Crystal & Symmetry & System & experiment & Functional & Remark & Result \\
\hline
α-quartz silica & - & - & volume = 12.56 Å³/atom (diffraction) & PBE+D3 & - & average volume per atom 12.5 A^3/atom \\
CuTe$_2$Br & P2$_1$/c, No. 14 & - & - & PBE+D3(BJ) & doubtful & conduction-band effective mass 0.75 m_e \\
ordered PbS$_{0.8}$Te$_{0.2}$ & I4/m, No. 87 & - & - & SevenNet-l3i5 (machine-learned potential) & - & average volume per atom 28.7 A^3/atom \\
InTe (indium monotelluride) & - & 2D sheet & - & PBEsol & - & average in-plane Young's modulus Y$_{2D}$ 42.27 N/m \\
Zn2SeTe & R3m & +2% uniaxial strain along [0001] & - & Stillinger-Weber (force field) & - & average volume per atom 25.9 A^3/atom \\
TiSi$_2$GeO$_8$ & P-1, No. 2 & with the lattice vectors of SnSi$_2$GeO$_8$ & - & PBE0 & - & calculated lowest direct band-gap energy E$_{dir}$ 4.077 eV \\
Sc$_5$In$_2$N$_7$ & C2/m, No. 12 & C2/m configuration, 38% heteroatomic pairs & - & PET-OMat-S (machine-learned potential) & - & average volume per atom 11.9 A^3/atom \\
Sc$_6$AlInN$_8$ & P2/m, No. 10 & +0.5% [010] uniaxial strain & - & PBE & - & elastic strain energy 0.276 meV per atom; tension-positive uniaxial stress 1.722 GPa \\